At the vdW-DF3-opt2 level, Na2CdSnS4 (C2) shows a formation energy per atom of -0.81 eV per atom.
According to HSE06+D3, Zr2Ag (I4/mmm) has a formation energy per atom of -0.11 eV per atom.
According to optB86b-vdW, CsCu2I3 (Cmcm) has a formation energy per atom of -0.63 eV per atom.
At the r²SCAN+D3 level, trinickel boride (Pnma) shows a formation energy per atom of -0.25 eV per atom. When it is measured, the formation enthalpy is -88.9 kJ/mol (orthorhombic, 298 K).
At the r²SCAN, corrected for spin-orbit coupling level, Ag5IO6 (R-3c) shows a formation energy per atom of -0.26 eV per atom.
At the PBE0 level, Mg7Si4O14(OH)2 (C2) shows a formation energy per atom of -2.71 eV per atom.
At the r²SCANh level, Eu3Sb4S9 (Pnma) shows a formation energy per atom of -1.13 eV per atom.
According to PBE0, BiCu3O2(SeO3)2Cl (Pmmn) has a formation energy per atom of -0.89 eV per atom.
At the vdW-DF3-opt2 level, aluminium nitride shows a formation energy per atom of -1.59 eV per atom. As measured, it has a formation enthalpy of -318 kJ/mol (298 K, Kubaschewski thermochemical tables).
According to BLYP, YGa2 (P6/mmm) has a formation energy per atom of -0.58 eV per atom. When YGa2 (P6/mmm) is measured, the formation enthalpy is -204.3 kJ/mol (powder, high-temperature direct synthesis calorimetry).
At the PBEsol level, SrGeO3 (Pm-3m) shows a formation energy per atom of -2.32 eV per atom.
At the r2SCAN level, B11 TiAu (P4/nmm) shows a formation energy per atom of -0.47 eV per atom.
At the PBE level, NdVO4 (I41/amd) shows a formation energy per atom of -3.00 eV per atom.
According to MS2, δ-cesium tin triiodide has a formation energy per atom of -1.00 eV per atom.
At the LDA level, LiEuPSe4 (Ama2) shows a formation energy per atom of -0.91 eV per atom.
According to RPA, half-Heusler titanium nickel stannide (F-43m) (using the r²SCAN-relaxed structure) (remark: from hcp Ti and white Sn) has a formation energy per atom of -0.59 eV per atom.
According to BEEF-vdW, CeTe3 (Cmcm) has a formation energy per atom of -1.00 eV per atom.
According to r2SCAN, zirconium orthogermanate (I41/a) has a formation energy per atom of -2.80 eV per atom.
At the vdW-DF-cx level, CoTiO3 (R-3) shows a formation energy per atom of -2.19 eV per atom. Experimentally, it has a formation enthalpy of -1208 kJ/mol, or -2.503 eV/atom (298 K, Kubaschewski's thermochemical tables).
At the PBE0 level, spinel ZnCr2S4 (Fd-3m) shows a formation energy per atom of -1.08 eV per atom.
At the r²SCAN+rVV10, corrected for spin-orbit coupling level, PbCu2O2 (C2/c) shows a formation energy per atom of -0.76 eV per atom.
According to PBEsol, aluminium antimonide has a formation energy per atom of -0.12 eV per atom. Measurements on it find a formation enthalpy of -50.2 kJ/mol, or -0.26 eV/atom (cubic, 298 K).
At the r2SCAN level, zinc-blende ZnS (F-43m) shows a formation energy per atom of -0.99 eV per atom. As measured, it has a formation enthalpy of -206 kJ/mol (298 K, thermochemical tables).
According to r2SCAN, C14 Laves phase NbFe2 has a formation energy per atom of -0.03 eV per atom. In experiments on it, the formation enthalpy is -40.8 kJ/mol (C14 Laves (MgZn2 type), drop solution calorimetry).